| crystal | symmetry | case | observed | theory | remark | result |
|---|---|---|---|---|---|---|
| Cu2ZnGeSe4 | Pmn21 | - | Cu2ZnGeSe4 (I-42m): volume 21.73 Å³/atom (diffraction) | vdW-DF2 | - | volume 25.0 Å³/atom |
| Ga2Al4P3Sb3 | P-4m2, tetragonal | - | - | HSE12s | - | electron effective mass 0.19 m_e |
| Pb2AuCuS2F2 | P-4m2 | - | - | PBEsol | - | electron effective mass 0.34 m_e |
| MgZn5Se2Te4 | P3m1, trigonal | +1.5% [1-100] uniaxial strain | - | PBEsol | - | energy relative to the unstrained cell 1.038 meV/atom; uniaxial stress, positive in tension 0.897 GPa |
| Mg2La3Sn | Cmmm | - | - | BEEF-vdW | - | theoretical band gap 0.00 eV |
| ordered Ba1.5Ca0.5Ag2SeTeF2 | I4mm, tetragonal | biaxially strained by +2.4% in the (001) plane | - | r2SCAN0 | - | theoretical band gap 2.84 eV |
| TaFeCo4 | F-43m, cubic | cell parameters taken from HfFeCo4 | - | PBEsol | - | density of states within about 0.2 eV of the Fermi level 1.319 states/eV per atom; spin polarisation near the Fermi level -58.13 %; largest spin moment on one atom 2.663 μB |
| Hf3Zr2Co2 | C2/m, monoclinic | - | - | SevenNet-0 (machine-learned potential) | - | formation energy -0.27 eV/atom |
| Sr4In3AuN4 | I4mm, tetragonal | (001)-plane biaxial strain: +1.5%, cell clamped out of plane | - | MACE-MPA-0 (machine-learned potential) | - | energy relative to the unstrained cell 3.348 meV/atom; mean in-plane stress, positive in tension 1.662 GPa |
| In3CuAl3Ge2 | P-62m, hexagonal | - | - | MS-PBEl | - | volume 19.3 Å³/atom |
| Cs2PbHfSe4 | P2/m, monoclinic | - | - | SCAN+rVV10 | - | volume 31.7 Å³/atom |
| C10H10FeN4O10 | P-1 | at 3 GPa | - | rVV10 | doubtful: the gap is so narrow that the bands may be inverted | electron effective mass 4.84 m_e |
| MgLi2SiTe4 | I-42m, tetragonal | - | - | PET-MAD-S 1.6 (machine-learned potential) | without LO-TO splitting | highest zone-center phonon 380 cm-1 |
| Mo4NiGaS8 | F-43m, cubic | cell parameters taken from Cr4NiGaS8 | - | r2SCAN | - | Poisson's ratio (Hill average) 0.351; longitudinal speed of sound in a polycrystal 5.951 km/s; transverse speed of sound in a polycrystal 2.852 km/s; elastic Debye temperature 368.4 K |
| Mg3Be4S3Te4 | R3m, rhombohedral | - | - | HSE06 | - | theoretical band gap 1.93 eV |
| Ni2CuAl5 | Imm2, orthorhombic | - | - | AM05 | - | density of states within about 0.2 eV of the Fermi level 0.398 states/eV per atom |
| Ti3Co4 | I4/mmm, tetragonal | - | - | PBEsol | - | density of states within about 0.2 eV of the Fermi level 1.203 states/eV per atom; spin polarisation near the Fermi level -39.79 %; shear modulus (Hill average) 67.01 GPa; Young's modulus (Hill average) 177.7 GPa; elastic constant C11 232.3 GPa; elastic constant C12 149.6 GPa |
| VPdS2 | P-6m2, hexagonal | - | - | PBEsol | - | bulk modulus 131 GPa |
| KTlAu2I4 | I222, orthorhombic | - | - | LDA | doubtful: it includes the strain energy of another functional's geometry | formation energy -0.68 eV/atom |
| MnNi2Zn | R-3m | - | - | r2SCAN | not the ground state | magnetic moment 0.00 μB/atom |
| ScTiSnN | P-3m1, trigonal | - | - | PET-MAD-S 1.6 (machine-learned potential) | - | shear modulus (Hill average) 83.76 GPa; Young's modulus (Hill average) 203.6 GPa; elastic constant C11 226.5 GPa; elastic constant C12 78.28 GPa; elastic constant C13 56.70 GPa; elastic constant C33 237.1 GPa |
| Pt8Cu3AgGa4 | Immm | at 10 GPa | - | MS-B86bl | - | theoretical band gap 0.00 eV |
| Cd6TiO8 | Fm-3m, cubic | under 4 GPa | - | PBEsol | doubtful: the gap is so narrow that the bands may be inverted | hole mass (harmonic mean over directions) 0.826 m_e |
| RbTe | P-62m | at 0.5 GPa | - | HSE06 | - | volume 46.6 Å³/atom |
| MgZn2O3 | P-3m1, trigonal | (0001)-plane biaxial strain: +1.6%, cell clamped out of plane | - | HSE06 | - | mean distance to the nearest neighbour 2.147 Å; shortest distance from Zn to its first shell of neighbours 2.158 Å; longest distance from Zn to its first shell of neighbours 2.166 Å |
| layered lithium chromium oxide | - | -0.8% [0001] uniaxial strain | - | MACE-MPA-0 (machine-learned potential) | not the ground state | energy relative to the unstrained cell 0.315 meV/atom; uniaxial stress, positive in tension -1.335 GPa |
| Hf2VSSe5 | P3m1 | - | - | TM | - | magnetic moment 0.12 μB/atom |
| Fe6GaGe | P4/mmm, tetragonal | biaxially strained by +1.5% in the (001) plane | - | SevenNet-0 (machine-learned potential) | - | volume 12.2 Å³/atom |
| ZnMn2SnO6 | R3 | no spin | - | LC-ωPBE | doubtful | theoretical smallest direct gap 7.317 eV |
| V4Mo3Ni | P4/mmm, tetragonal | - | - | PET-OMat-S (machine-learned potential) | - | bulk modulus 206 GPa |
| LuAu2Sn | Fm-3m, cubic | - | - | LDA | - | theoretical band gap 0.00 eV |
| Fe2AgSe2 | I4/mmm, tetragonal | cell parameters taken from Fe2TlSe2 | - | HSE06 | - | largest spin moment on one atom 3.152 μB |